Calculated properties

As measured, unstrained BN (P63/mmc) has a volume of 9.04 Å³/atom (diffraction). With GFN1-xTB (tight binding), we obtain for hexagonal boron nitride (-1.5% uniaxial deformation along [1-100]) a volume of 9 Å³/atom.